[GGA-PBEsol] rutile VO₂, -1% uniaxial strain along [100]: unit-cell parameter c = 2.807 Å, volumetric mass density = 4.780 g/cm^3, mean nearest-neighbor separation = 1.905 Å, d_min(V–first shell) = 1.905 Å, maximum distance from V to its first-shell neighbors = 1.916 Å, mean lateral strain ε_lat = 0.391 % [experimental value: unstrained VO2 (C4 (rutile type), P42/mnm): density = 4.65 g/cm³; unstrained VO2 (rutile, P42/mnm): a = 4.556, c = 2.86 Å (high-temperature form)]
[GGA-PBEsol] ordered Mg₃P₁.₅As₀.₅ (R3̄m, no. 166) (remark: doubtful): unit-cell parameter c = 10.28 Å
[GGA-PBE] TaNi₂ (I4/mmm, no. 139), +1.5% biaxial strain in the (100) plane: unit-cell parameter c = 8.009 Å, volumetric mass density = 12.33 g/cm^3, mean nearest-neighbor separation = 2.605 Å, d_min(Ta–first shell) = 2.605 Å, maximum distance from Ta to its first-shell neighbors = 2.675 Å, out-of-plane strain normal to (100) = -2.018 % [experimental value: unstrained TaNi2 (I4/mmm): a = 3.16, c = 7.95 Å (diffraction)]
[r²SCAN] NbMo3N4 (P-6m2), +1% biaxial strain in the (10-10) plane: unit-cell parameter c = 11.55 Å, volumetric mass density = 8.744 g/cm^3, mean nearest-neighbor separation = 2.173 Å, d_min(N–first shell) = 2.139 Å, maximum distance from N to its first-shell neighbors = 2.259 Å, out-of-plane strain normal to (101̄0) = -0.659 %
[GGA-PBE] EuFe₂PAs (I4mm, no. 107), -1.6% uniaxial strain along [100]: unit-cell parameter c = 10.84 Å, volumetric mass density = 7.624 g/cm^3, mean nearest-neighbor separation = 2.398 Å, d_min(Eu–first shell) = 3.132 Å, maximum distance from Eu to its first-shell neighbors = 3.886 Å, mean lateral strain ε_lat = 0.763 %
[rev-vdW-DF2] hexagonal BN, -2% uniaxial strain along [11-20]: unit-cell parameter c = 6.577 Å, volumetric mass density = 2.330 g/cm^3, mean nearest-neighbor separation = 1.434 Å, d_min(N–first shell) = 1.434 Å, maximum distance from N to its first-shell neighbors = 1.449 Å, mean lateral strain ε_lat = 0.168 % [experimental value: unstrained BN (hexagonal (h-BN), P63/mmc): a = 2.504, c = 6.666 Å; unstrained BN (hexagonal, P63/mmc): density = 2.27 g/cm³ (theoretical density)]
[r²SCAN] Ga5PSb4 (P4/mmm), at 3 GPa (remark: doubtful): unit-cell parameter c = 16.41 Å
[PBE+D3(BJ)] ZnGeN2 (P-6m2), at 1.5 GPa (remark: doubtful): unit-cell parameter c = 5.261 Å
[GGA-PBEsol] Ni4AgCuSn2 (P4/mmm), -1% uniaxial strain along [100]: unit-cell parameter c = 6.402 Å, volumetric mass density = 9.924 g/cm^3, mean nearest-neighbor separation = 2.573 Å, d_min(Ag–first shell) = 2.653 Å, maximum distance from Ag to its first-shell neighbors = 3.201 Å, mean lateral strain ε_lat = 0.462 %
[GGA-PBE] CuMnSb (I4̄m2, no. 119), +2% biaxial strain in the (100) plane: unit-cell parameter c = 6.175 Å, volumetric mass density = 6.907 g/cm^3, mean nearest-neighbor separation = 2.643 Å, d_min(Cu–first shell) = 2.643 Å, maximum distance from Cu to its first-shell neighbors = 2.673 Å, out-of-plane strain normal to (100) = -1.681 %
[GGA-PBEsol] hcp Ti, +1.5% uniaxial strain along [11-20]: unit-cell parameter c = 4.559 Å, volumetric mass density = 4.756 g/cm^3, mean nearest-neighbor separation = 2.826 Å, d_min(Ti–first shell) = 2.826 Å, maximum distance from Ti to its first-shell neighbors = 2.940 Å, mean lateral strain ε_lat = -0.501 % [experimental value: unstrained Ti (P63/mmc): density = 4540 kg/m³ (at STP); unstrained Ti (hcp, P63/mmc): a = 2.95, c = 4.67 Å]
[rev-vdW-DF2] WSeTe (P-6m2) (remark: doubtful): unit-cell parameter c = 13.63 Å
[GGA-PBEsol] FeCo₂Ni (P4/mmm, no. 123), +0.5% biaxial strain in the (100) plane: unit-cell parameter c = 3.521 Å, volumetric mass density = 9.100 g/cm^3, mean nearest-neighbor separation = 2.454 Å, d_min(Co–first shell) = 2.454 Å, maximum distance from Co to its first-shell neighbors = 2.479 Å, out-of-plane strain normal to (100) = -0.630 %
[GGA-PBEsol] GaP (R3̄m, no. 166), +1% biaxial strain in the (11-20) plane: unit-cell parameter c = 19.26 Å, volumetric mass density = 4.079 g/cm^3, mean nearest-neighbor separation = 2.296 Å, d_min(P–first shell) = 2.216 Å, maximum distance from P to its first-shell neighbors = 2.388 Å, out-of-plane strain normal to (112̄0) = -0.470 % [experimental value: unstrained GaP (F-43m): density = 4.133 g/cm³ (single crystal)]
[PBE+D3(BJ)] gamma-InSe (R3m), +2% uniaxial strain along [11-20]: unit-cell parameter c = 24.77 Å, volumetric mass density = 5.443 g/cm^3, mean nearest-neighbor separation = 2.662 Å, d_min(In–first shell) = 2.662 Å, maximum distance from In to its first-shell neighbors = 2.795 Å, mean lateral strain ε_lat = -0.580 % [experimental value: unstrained InSe (rhombohedral, R3m): density = 5.59 g/cm³; unstrained InSe (γ-3R, R3m): a = 4, c = 24.946 Å (single crystal)]
[PBE+D3(BJ)] ordered In₀.₂₅Ga₀.₇₅Te (P3m1, no. 156), +1% uniaxial strain along [1-100] (remark: doubtful): unit-cell parameter c = 33.44 Å